Calculated properties

Compound & Space group & System & Theory & Remark & Result & expt. \\
\hline
Hg2Zn5S6Se & R3m & -1.5% biaxial strain in the (0001) plane & DFT (PBE) & - & lattice constant a 3.905 Å; c lattice constant 69.89 Å; crystallographic density Dx 5.394 g/cc; mean distance to the closest neighbouring atom 2.390 Å; min. Hg–1NN distance 2.526 Å; maximum first-shell bond length around mercury 2.638 Å & - \\
GaB3N3Sb & Pmm2 & - & revPBE+D3(BJ) & - & volume per atom 12.4 Å³/atom & - \\
AgInI₂ & - & free-standing 2D crystal, -0.8% uniaxial strain along a shortest lattice vector & LAK & doubtful: the k-points may have missed a band edge, or a crossing of bands & electron effective mass m* 0.56 m_e & - \\
Ti₇Nb₂ & P-6m2 & -0.8% uniaxial strain along [0001] & PET-OMat-S (machine-learned potential) & - & strain energy Es 0.723 meV atom⁻¹; σ_uniaxial (tensile > 0) -1.644 GPa & - \\
PbSnO₂ & - & free-standing 2D crystal & PBE0@PBE & - & computed minimum direct band gap 4.170 eV & - \\
hexagonal lanthanum(III) oxide & - & -2.4% biaxial strain in the (0001) plane, other dimensions held & DFT (PBEsol) & without LO-TO splitting & top zone-centre optical mode 458 cm-1 & unstrained La2O3 (P-3m1): highest zone-centre phonon 408 cm⁻¹ (single crystal, Raman spectroscopy) \\
BiIr2NbS8 & Pmn21 & +1% biaxial strain in the (001) plane & r2SCAN+D3(BJ) & - & lattice constant a 3.606 Å; cell length b 12.17 Å; c lattice constant 11.37 Å; crystallographic density Dx 6.275 g/cc; mean distance to the closest neighbouring atom 2.419 Å; min. S–1NN distance 2.310 Å & - \\
InGaN₂ & P3m1 & - & DFT (PBEsol) & - & computed energy gap 0.31 eV & In0.5Ga0.5N (alloy, wurtzite, P63mc): band gap 1.75 eV (film, 295 K, optical absorption) \\
Fe₃Co₆InAl₂ & Immm & - & RPBE & - & net spin moment 1.26 μB per atom & - \\
nickel thiophosphate (NiPS₃) & C2/m & -1% biaxial strain in the (001) plane & rev-vdW-DF2 & - & computed energy gap 0.35 eV & NiPS3 (C2/m): optical gap 1.8 eV (roughly, the onset of absorption above weak d–d peaks, between 10 and 400 K, by spectroscopic ellipsometry, on a single crystal) \\
K₅Cl₄I & R-3m & - & DFT (PBEsol) & - & electron effective mass m* 0.42 m_e & - \\
lead metasilicate (PbSiO₃) & Cmcm & - & r2SCAN+rVV10 & - & computed energy gap 0.85 eV & - \\
CrVS₄ & P-6m2 & +1.5% biaxial strain in the (0001) plane & DFT-LDA & doubtful & strain energy Es 5.674 meV atom⁻¹; average in-plane stress (σxx + σyy)/2 (tensile > 0) 3.808 GPa & - \\
TaNbC₂ & C2 & - & MS2 & doubtful: it includes the strain energy of another functional's geometry & ΔEf -0.60 eV atom⁻¹ & - \\
Zn₂Cr₃CoO₈ & C2/m & - & r2SCAN meta-GGA & - & net spin moment 0.21 μB per atom & - \\
Li2SnWTe6 & R3 & - & PET-OMat-S (machine-learned potential) & - & lowest ω_opt(Γ) (< 0 if imaginary) 35.79 cm-1 & - \\
WMoS₄ & - & free-standing 2D crystal, -0.75% uniaxial strain in its plane, at right angles to a shortest lattice vector & r2SCAN meta-GGA & - & computed energy gap 1.82 eV & - \\
HfNi₄Ge₂ & P4₂/mnm & - & DFT (PBE) & - & ΔEf -0.44 eV atom⁻¹ & - \\
MgFeO₃ & R-3 & -2% uniaxial strain along [0001] & PET-OMat-S (machine-learned potential) & - & volume per atom 10.3 Å³/atom & - \\
titanium(II) sulfide (TiS) & F-43m & - & DFT (PBE) & - & density of states within about 0.2 eV of the Fermi energy 1.359 states/eV per atom; average Fermi velocity 2.548 10⁵ m/s; spin polarization near EF 48.32 %; largest local spin magnetic moment μ_spin 0.619 μ_B; relative energy E_rel (reference: R-3m structure) 388.0 meV atom⁻¹ & - \\
YLuSi₂O₇ & C2 & - & WC & - & computed energy gap 4.76 eV & - \\
CuSn3O4 & P4/mmm & - & DFT (PBEsol) & - & net spin moment 0.00 μB per atom & - \\
cubic Laves phase yttrium dialuminide & - & at 0.5 GPa & MACE-MPA-0 (machine-learned potential) & - & lowest ω_opt(Γ) (< 0 if imaginary) 115.9 cm-1 & - \\
CsLaV₂O₇ & P4/mmm & - & PBE+U & - & ΔEf -2.75 eV atom⁻¹ & - \\
Ti3NbN4 & I4/mmm & +1% biaxial strain in the (110) plane & DFT (PBE) & - & volume per atom 10.0 Å³/atom & - \\
rocksalt germanium monotelluride & - & +1.5% biaxial strain in the (001) plane & MACE-MPA-0 (machine-learned potential) & - & volume per atom 27.9 Å³/atom & unstrained GeTe (Fm-3m): volume 27.16 Å³/atom (diffraction) \\
PbGe & F-43m & on the lattice of SnGe & DFT-LDA & - & density of states within about 0.2 eV of the Fermi energy 0.085 states/eV per atom & - \\
W3ReSe2Te6 & Pm & - & PBE+D3(BJ) & - & volume per atom 23.7 Å³/atom & - \\
LiAgMn₂O₄ & P2/m & - & DFT (PBE) & - & largest local spin magnetic moment μ_spin 3.579 μ_B & - \\
Cu₃In & Pm-3m & - & r2SCAN meta-GGA & - & volume per atom 13.9 Å³/atom & - \\
SrCo₃Ru₄O₁₂ & Im-3 & - & PBE+U & - & volume per atom 10.7 Å³/atom & - \\
AuAlNI & R3m & - & r2SCAN+D3(BJ) & - & volume per atom 20.5 Å³/atom & - \\